First-principles data

| crystal | space group | case | method | remark | net magnetic moment μ [μB per atom] | expt. |
|---|---|---|---|---|---|---|
| Pt2Pd2Ni5 | C2/m | (100) surface, 15.6 Å film | GGA-PBEsol | - | 0.54 | - |
| TiPrGe | P4/nmm | (100) slab, 4.0 Å thin film | GGA-PBEsol | - | 1.14 | - |
| AlMnCrMo | F-43m | - | r²SCAN | doubtful | 0.51 | - |
| CmPd3 | - | (111)-oriented film, roughly 7 angstroms thick | HSE | not the ground state | 1.80 | - |
| CoCu2Br4 | I-42m | (101) slab, 14.8 Å thin film | r²SCAN | - | 0.43 | - |
| MnFe2 | P-3m1 | - | LDA | - | 1.50 | - |
| Mn4Fe4PdPtNi2 | Cm | - | r²SCAN | - | 2.22 | - |
| UAsS | I4/mmm | (100) slab, 5.7 Å thin film | GGA-PBEsol | - | 0.58 | - |
| Eu2PBr | R-3m | (10-10) surface, 4.9 Å film | HSEsol | - | 3.50 | - |
| Mn2Ge | I4/mmm | (001) surface, 12.3 Å film | LDA | - | 2.13 | - |
| full-Heusler AlVMn2 | - | - | WC | doubtful | 0.49 | saturation moment per atom = 0.485 μB (full Heusler, 5 K, magnetisation) |
| full-Heusler GaMnCo2 | - | - | HSEsol | - | 1.53 | saturation moment per atom = 1.012 μB (L21 full Heusler (Cu2MnAl type), magnetometry) |
| Ni3Pt2Co2 | R-3m | (11-20) slab, 3.9 Å thin film | GGA-PBEsol | doubtful | 1.01 | - |
| AuY | - | (100)-oriented film, approx. thickness 11 Å, Co instead of the outermost Au | GGA-PBEsol | - | 0.13 | - |
| AgTbTe2 | P-421m | (100) slab, 3.5 Å thin film | PBEsol+SOC | not the ground state | 1.46 | - |
| Mn3LaGe2 | P63/mmc | (10-10) slab, 10.5 Å thin film | HSE | - | 1.89 | - |